First-principles data

compound & symmetry & case & functional & result & experimental value \\
\hline
SnCs2GeBr6 & No. 83 & (100) biaxial strain, ε = +0.8% & DFT (PBEsol) & E_strain 0.510 meV per atom; average in-plane stress (σ_xx + σ_yy)/2 (tensile > 0) 0.309 GPa & - \\
rhombohedral TiBaO3 & - & - & DFT (PBE) & static dielectric constant ε_0 31.5 & static permittivity = 500 (trigonal perovskite, 173 to 203 K, approximate, below 100 MHz) \\
cubic pyrochlore Y2Ge2O7 & - & - & PET-MAD-S 1.6 (machine-learned potential) & volume 11.1 A^3/atom & Y2Ge2O7 (P43212): volume = 13.01 Å³/atom (295 K, diffraction) \\
InCu & No. 123 & - & DFT (PBE) & crystal density 8.342 g cm⁻³; mean NN distance 2.874 angstrom; average distance from the Cu site to its 12 nearest neighbors 2.939 angstrom & - \\